We ran PBEsol on a two-dimensional (2D) nanosheet of Al2 S1 Se1 and found that its mean in-plane Young's modulus of the sheet is 75.56 N/m.
When Al2 As2 Ga1 P1 in P3m1 (-2.4% biaxial strain in the (0001) plane) is calculated with PBEsol, the volume is 21 Å³ per atom.
When a sheet of VS2 (+0.75% uniaxial strain in its plane, at right angles to a shortest lattice vector) is calculated with LDA (remark: without LO-TO splitting), the highest zone-center phonon frequency is 458 cm⁻¹.
When VHf2NbO8 in Cmm2 is calculated with TPSS, the net magnetic moment is 0.2 μB per atom.
We ran vdW-DF-C09 on Ge1 N2 Sn1 in Ima2 (-2.25% biaxial strain in the (001) plane, other dimensions held) and found that its hole mass (harmonic mean over directions) is 0.502 m_e, its energy relative to the unstrained cell is 11.85 meV/atom and its mean in-plane stress, positive in tension is -6.256 GPa.
We ran PBE on Ag1 Au1 Sc2 in Fm-3m and found that its density is 8.210 g/cm³, its mean distance to the nearest neighbour is 2.960 Å, its lattice constant a is 6.835 Å and its mean distance from the Sc site to its 8 nearest neighbours is 2.960 Å.
When Nb1 Se4 W1 in C2/m is calculated with r2SCAN (remark: doubtful), the density of states within about 0.4 eV of the Fermi level is 0.427 states/eV per atom.
As measured, Ge (Fd-3m) has a density of 5.3 g/cm³ (grey-white form). As measured, Ge (P63/mmc) has a = 3.986, c = 6.577 Å (nanostructure, synchrotron X-ray diffraction). When hexagonal-diamond Ge in P63/mmc is calculated with PBEsol, the lattice constant a is 3.997 Å, the lattice constant c is 6.587 Å, the density is 5.293 g/cm³ and the mean distance to the nearest neighbour is 2.452 Å.
When Al1 B1 N2 in R3m is calculated with PET-OMat-S (machine-learned potential) (remark: without LO-TO splitting), the highest zone-center phonon frequency is 1001 cm⁻¹.
We ran PBE on Ga1 In1 Mg1 N4 Sn1 in Pm (remark: doubtful: it includes the strain energy of another functional's geometry) and found that its formation energy is -0.2 eV per atom.
When cubic perovskite BTO (+1.6% biaxial strain in the (001) plane) is calculated with LDA, the energy relative to the unstrained cell is 6.886 meV/atom and the mean in-plane stress, positive in tension is 5.713 GPa.
We ran PBE on Bi2 Li3 P1 S6 in P-3m1 and found that its density is 4.591 g/cm³, its mean distance to the nearest neighbour is 2.675 Å, its lattice constant a is 3.840 Å, its lattice constant c is 18.75 Å and its mean distance from the Li site to its 6 nearest neighbours is 2.696 Å.
We ran PBE on W2MoO9 in Cmmm (at 2.5 GPa) and found that its longest distance from W to its first shell of neighbours is 1.914 Å and its change in volume is -1.428 %.
We ran PET-MAD-S 1.6+D3(BJ) (machine-learned potential) on barium nitridoborate in P212121 (+2.4% biaxial strain in the (001) plane, other dimensions held) and found that its energy relative to the unstrained cell is 8.472 meV/atom and its mean in-plane stress, positive in tension is 2.829 GPa.
We ran PBEsol on ZrGe3O8 in P2/c (P2/c order with 50% unlike pairs) and found that its energy relative to the C222 order is 3.822 meV/atom.
We ran GW (G0W0 from PBE) on C2 Si1 Sn1 in P-4m2 (+1.6% biaxial strain in the (001) plane) and found that its calculated band gap is 1.8 eV.
We ran r2SCAN on Ge4 Si2 Ta3 in C2 (+1.5% shear strain between [010] and [001]) and found that its density of states within about 0.2 eV of the Fermi level is 0.360 states/eV per atom, its energy relative to the unstrained cell is 1.356 meV/atom and its shear stress is 1.900 GPa.
In the lab, unstrained Si (Fd-3m) shows a smallest direct gap of 3.4 eV (298 K, at Γ). When hexagonal diamond silicon (-2.25% biaxial strain in the (0001) plane, other dimensions held) is calculated with GW (G0W0 from LDA), the calculated smallest direct gap is 1.959 eV.
We ran MACE-MPA-0 (machine-learned potential) on Co6 Ge6 Ti1 in P6/mmm (-4.5% biaxial strain in the (0001) plane) and found that its volume is 12 Å³ per atom.
We ran PBE+D3(BJ) on RbLuAsI in R3m and found that its lowest optical phonon at the zone centre (negative if imaginary) is 58.63 cm⁻¹.
When Al1 Co1 Ir1 Ta1 in P4mm is calculated with PBEsol, the formation energy is -0.6 eV per atom.
When C1 Cr2 Li2 S1 in P4mm is calculated with MACE-MPA-0 (machine-learned potential), the shear modulus (Hill average) is 25.38 GPa, the Young's modulus (Hill average) is 65.84 GPa, the elastic constant C11 is 116.3 GPa, the elastic constant C12 is 27.72 GPa, the elastic constant C13 is 31.09 GPa and the elastic constant C33 is 80.15 GPa.
We ran PET-OMat-S+D3(BJ) (machine-learned potential) on zinc silicon nitride in R3m (-2.4% biaxial strain in the (0001) plane) and found that its lowest optical phonon at the zone centre (negative if imaginary) is 150.4 cm⁻¹.
When As5 In6 Sb1 in Cm is calculated with PBEsol, the density is 5.606 g/cm³, the mean distance to the nearest neighbour is 2.648 Å, the lattice constant a is 22.58 Å, the lattice constant b is 4.353 Å, the lattice constant c is 7.145 Å and the β of the conventional cell is 90.02 °.
We ran TPSS on C14 Laves phase NbFe2 in P63/mmc and found that its net magnetic moment is 0.8 μB per atom.
When silver copper sulfide in Cmcm (+1.5% biaxial strain in the (100) plane) is calculated with PBEsol (remark: doubtful), the mean in-plane stress, positive in tension is 0.917 GPa.
In experiments on HfSiO4 (I41/amd), the volume is 10.73 Å³/atom (diffraction). When HfSiO4 in R-3m is calculated with PBEsol, the volume is 9 Å³ per atom.
When a sheet of SnO is calculated with PBE, the electron affinity is 2.4 eV.
We ran BLYP on ZrNi6Si6 in P6/mmm and found that its volume is 13 Å³ per atom.
We ran PW91 on WC-type chromium monocarbide (-3% biaxial strain in the (0001) plane) and found that its volume is 8 Å³ per atom.
We ran PBEsol on LuCoGa5 in P4/mmm (remark: doubtful: it includes the strain energy of another functional's geometry) and found that its formation energy is -0.5 eV per atom.
When zirconium(IV) sulfide in Fm-3m is calculated with PET-MAD-S 1.6 (machine-learned potential), the volume is 20 Å³ per atom.